Calculations on a neutral copper vacancy in LiLa₂CuO₂S₂ in P4̄m2 (32-atom cell) with DSH yield a computed max. energy gap near E_F of 3.693 eV and a computed HOMO-LUMO gap of 0.000 eV.
Calculations on Tl substituting for In in AuCuIn2Te4 in I-42m (1 in 8) with HSE06 yield a computed max. energy gap near E_F of 0.288 eV and a computed HOMO-LUMO gap of 0.288 eV.
With HSE06, we obtain for LiNb₃O₈ in P1 a computed max. energy gap near E_F of 3.837 eV and a computed HOMO-LUMO gap of 3.837 eV. In experiments on LiNb3O8 (P21/c), the band gap is 3.89 eV (powder, optical absorption edge).
Calculations on rutile GeO₂ in P4₂/mnm with B3PW91 yield a computed max. energy gap near E_F of 3.937 eV and a computed HOMO-LUMO gap of 3.937 eV. Experiment gives GeO2 (P42/mnm) a band gap of 4.68 eV (rutile).
Calculations on H substituting for O in Mg2SiO4 in Fd-3m (1 in 32) with DD-RSH-CAM yield a computed max. energy gap near E_F of 5.481 eV, a computed HOMO-LUMO gap of 3.637 eV, a M_tot per cell of 1 μB and a largest local magnetic moment (spin contribution) of 0.047 μB. Experiment gives undoped Mg2SiO4 (forsterite, Pnma) a band gap of 8.8 eV (298 K, approximate value).
With r2SCAN, we obtain for bismuth incorporated on the copper sublattice in H₂CuSe₂O₆ in P2₁/c (1 in 4) (remark: not the ground state) a computed max. energy gap near E_F of 1.040 eV and a computed HOMO-LUMO gap of 0.000 eV.
Calculations on platinum incorporated on the magnesium sublattice in MgTa₂O₆ in P4₂/mnm (1 in 4) with HSE06 yield a computed max. energy gap near E_F of 2.183 eV and a computed HOMO-LUMO gap of 2.183 eV. Experiment gives undoped MgTa2O6 (P42/mnm) a band gap of 4.28 eV (absorption edge in optical transmission).
With DD-r2SCANH, we obtain for Ca₄O₃F₂ in C2/m a computed max. energy gap near E_F of 7.522 eV and a computed HOMO-LUMO gap of 7.522 eV.
With optB88-vdW, we obtain for germanium incorporated on the phosphorus sublattice (site 2 of 2) in BaH₂SiP₄O₁₄ in P1̄ (1 in 8) a computed max. energy gap near E_F of 5.253 eV and a computed HOMO-LUMO gap of 0.079 eV.
Calculations on H substituting for O (next to 1 Te) in γ-TeO2 in P212121 (1 in 16) with r2SCAN yield a computed max. energy gap near E_F of 1.722 eV and a computed HOMO-LUMO gap of 0.567 eV. When undoped TeO2 (amorphous) is measured, the optical gap is 3.37 eV.
Calculations on phosphorus incorporated on the selenium sublattice in BaAl₂Se₂Te₂ in Cccm (1 in 8) with PBEsol+SOC (remark: doubtful: the moment doesn't fit the electron count, so bands are partly filled on this k-mesh) yield a computed max. energy gap near E_F of 1.439 eV and a computed HOMO-LUMO gap of 0.000 eV.
With PBEsol, we obtain for a neutral phosphorus vacancy (site 2 of 3) in In₂Ga₃P₅ in C2 (30-atom cell) a computed max. energy gap near E_F of 0.747 eV and a computed HOMO-LUMO gap of 0.000 eV. Experimentally, Ga0.6In0.4P (alloy, F-43m) has an optical gap of 1.85 eV (continuous film 3-3.5 nm thick on GaP(111), ion-implanted and annealed, light absorption edge extrapolation).
Calculations on copper incorporated on the cadmium sublattice (4-fold site) in Cd₂OS in Pnma (1 in 16) with HSE06 yield a computed max. energy gap near E_F of 1.075 eV, a computed HOMO-LUMO gap of 1.075 eV, a M_tot per cell of 1 μB and a largest local magnetic moment (spin contribution) of 0.711 μB.
With HSE06, we obtain for BaCu3InS4 in Ama2 a computed max. energy gap near E_F of 2.011 eV and a computed HOMO-LUMO gap of 2.011 eV. In experiments on it, the band gap is 2.02 eV (UV-vis diffuse reflectance).
With CAM-B3LYP, we obtain for a neutral Sb vacancy in Bi2Sb2Se3Te3 in C2/m (30-atom cell) (remark: doubtful: the moment doesn't fit the electron count, so bands are partly filled on this k-mesh) a computed max. energy gap near E_F of 0.569 eV, a computed HOMO-LUMO gap of 0.000 eV, a M_tot per cell of 2.5 μB and a largest local magnetic moment (spin contribution) of 0.278 μB.
With HSE06, we obtain for rubidium incorporated on the cesium sublattice in Cs₂MoCl₄Br₂ in I4/mmm (1 in 8) (remark: doubtful) a computed max. energy gap near E_F of 1.400 eV.
With DD-RSH-CAM, we obtain for Cd₃ZnSeTe₃ in Pmm2 a computed max. energy gap near E_F of 1.794 eV and a computed HOMO-LUMO gap of 1.794 eV.
Calculations on tetragonal PbO with LDA yield a computed max. energy gap near E_F of 1.131 eV and a computed HOMO-LUMO gap of 1.131 eV. When it is measured, the band gap is 1.9 eV (tetragonal alpha-PbO, optical measurement).
Calculations on germanium incorporated on the cadmium sublattice in stannite Cu₂CdSnTe₄ (1 in 4) with HSE06 (remark: doubtful: the result may have an error that comes from the set-up or the analysis) yield a computed max. energy gap near E_F of 0.222 eV and a computed HOMO-LUMO gap of 0.222 eV.
Calculations on copper incorporated on the phosphorus sublattice in Ag₃PSe₄ in Pmn2₁ (1 in 4) with vdW-DF yield a computed max. energy gap near E_F of 0.583 eV and a computed HOMO-LUMO gap of 0.000 eV.
With AM05, we obtain for HfTiNi₂Si₂ in R3m a computed max. energy gap near E_F of 0.738 eV and a computed HOMO-LUMO gap of 0.738 eV.
Calculations on a neutral cesium vacancy in CsPO₃ in Pnma (40-atom cell) with HSE06 yield a computed max. energy gap near E_F of 6.380 eV, a computed HOMO-LUMO gap of 0.000 eV, a M_tot per cell of 1 μB and a largest local magnetic moment (spin contribution) of 0.106 μB.
With r2SCAN, we obtain for CTAS (Ca₃Al₃Si₂TaO₁₄) a computed max. energy gap near E_F of 5.285 eV and a computed HOMO-LUMO gap of 5.285 eV.
Calculations on K substituting for La in tetragonal LaVO4 in I41/amd (1 in 6) with r2SCAN0 yield a computed max. energy gap near E_F of 3.051 eV and a computed HOMO-LUMO gap of 2.369 eV. Experimentally, undoped LaVO4 (monoclinic monazite, P21/c) has a band gap of 3.5 eV (powder).